monoclinic RuCoIr2Si8 in P2/m, -3% axial strain in the [010] direction by GGA-PBE → longest Ru–neighbour distance in the first coordination sphere 2.514 Å, mean transverse strain ε_trans 1.262 %
hexagonal cadmium sulphide in P63mc by PET-OMat-S (machine-learned potential) → volume 26.1 Å3/atom; vs expt.: CdS (F-43m): volume = 24.81 Å³/atom (diffraction)
Pb3Sn2CdS6 in P4mm, at 0.5 GPa by r²SCAN → lattice parameter along the a axis 4.140 Å, lattice constant c 17.50 Å, calculated density 6.446 g/cc, average distance from each atom to its closest neighbor 2.752 Å, average distance from the Cd site to its 2 nearest neighbors 2.646 Å
rhombohedral In2GaAlP4 in R3m by GGA-PBEsol → electron effective mass m* 0.11 m_e
BaSrHfSnO6 in P42/m by r²SCAN → calculated density 7.379 g/cc, average distance from each atom to its closest neighbor 2.203 Å, lattice parameter along the a axis 5.807 Å, lattice constant c 8.249 Å
MnCo2 in P-3m1, +2% uniaxial strain along [1-100] by MEAM (force field) → volume 11.4 Å3/atom
trigonal titania in P3221, (0001)-plane biaxial strain: +0.8% by Buckingham (force field) → volume 21.5 Å3/atom; vs expt.: unstrained TiO2 (P42/mnm): volume = 10.40 Å³/atom (diffraction)
tetragonal ordered Zr0.5Ti0.5N in P4/mmm by r²SCAN → volume 11.0 Å3/atom